CaAl2Se4 (Cccm, orthorhombic) | HSE06 hybrid DFT | theoretical least direct gap 3.99 eV | theoretical band gap with spin-orbit coupling 3.86 eV | density 3.83 g/cm³ | energy above competing phases -16 meV/atom
SrO2 (I4/mmm, tetragonal) | HSE06 hybrid DFT | theoretical least direct gap 4.59 eV | theoretical band gap with spin-orbit coupling 4.58 eV | density 4.73 g/cm³ | energy above competing phases 27 meV/atom; vs experimental value: density = 4.78 g/cm³
Ba2InO3F (P4/nmm, tetragonal) | HSE06 hybrid DFT | theoretical least direct gap 4.47 eV | theoretical band gap with spin-orbit coupling 3.62 eV | density 6.25 g/cm³ | energy above competing phases -14 meV/atom; vs experimental value: band gap = 4.28 eV (powder, diffuse reflectance)
SrGeSe2 (P2_1/c, monoclinic) | HSE06+D3 | theoretical least direct gap 2.18 eV | theoretical band gap with spin-orbit coupling 2.17 eV | density 5.10 g/cm³ | energy above competing phases 50 meV/atom
Ca4TiN4 (P-1) | HSE06 hybrid DFT | theoretical least direct gap 2.62 eV
orthorhombic MnSb2S4 | HSE06 hybrid DFT | theoretical least direct gap 1.76 eV
NaScP2S6 (Fdd2, orthorhombic) | HSE06 hybrid DFT | theoretical least direct gap 3.86 eV | density 2.06 g/cm³ | energy above competing phases -41 meV/atom
Ba2SiTe4 (P2_1/m, monoclinic) | HSE06 hybrid DFT | theoretical least direct gap 1.90 eV | theoretical band gap with spin-orbit coupling 1.67 eV
Mg2HgZn2Se5 (I-4m2, tetragonal) | HSE06 hybrid DFT | theoretical least direct gap 1.92 eV | theoretical band gap with spin-orbit coupling 1.80 eV
Pb2SbI (R-3m, rhombohedral) | r2SCANh | theoretical least direct gap 0.49 eV | density 7.57 g/cm³ | energy above competing phases -20 meV/atom
KAgTe (P4/nmm, tetragonal) | HSE06 hybrid DFT | theoretical least direct gap 1.62 eV | theoretical band gap with spin-orbit coupling 1.38 eV
ordered ZnTe0.25Se0.75 (I-42m, tetragonal) | HSE06 hybrid DFT | theoretical least direct gap 2.24 eV
Ag2HgSiO4 (I-4, tetragonal) | HSE06 hybrid DFT | theoretical least direct gap 1.80 eV | theoretical band gap with spin-orbit coupling 0.63 eV | density 7.67 g/cm³ | energy above competing phases 85 meV/atom
zinc blende MgSe (F-43m, cubic) | HSE06 hybrid DFT | theoretical least direct gap 3.68 eV; vs experimental value: band gap = 4.0 eV (zincblende)
V2WO6 (P42/mnm) | r2SCAN meta-GGA | theoretical least direct gap 0.24 eV
Sr2B2O5 (P21/c) | HSE06 hybrid DFT | theoretical least direct gap 6.09 eV
NaGaTe2 (I-42d, tetragonal) | HSE06 hybrid DFT | theoretical least direct gap 2.29 eV | theoretical band gap with spin-orbit coupling 2.09 eV
ZnHfN2 (Pna2_1, orthorhombic) | HSE06 hybrid DFT | theoretical least direct gap 4.30 eV | theoretical band gap with spin-orbit coupling 3.69 eV
higher manganese silicide Mn4Si7 | HSE06 hybrid DFT | theoretical least direct gap 1.32 eV; vs experimental value: Mn4Si7 (P-4c2): smallest direct gap = 0.9 eV (film, optical absorption)
MgAl2GeN4 (Pc) | HSE06 hybrid DFT | theoretical least direct gap 4.61 eV | density 3.91 g/cm³ | energy above competing phases 16 meV/atom
Mg8ZnN6 (P-1, triclinic) | HSE06 hybrid DFT | theoretical least direct gap 2.51 eV
LiTl2CuSe4 (I-4, tetragonal) | HSE06 hybrid DFT | theoretical least direct gap 0.69 eV | theoretical band gap with spin-orbit coupling 0.59 eV | density 6.24 g/cm³ | energy above competing phases 2 meV/atom
CdAlSbTe (R3m, rhombohedral) | r2SCAN+rVV10 | theoretical least direct gap 1.50 eV
Ba3MoO6 (P2_1/c, monoclinic) | HSE06 hybrid DFT | theoretical least direct gap 3.65 eV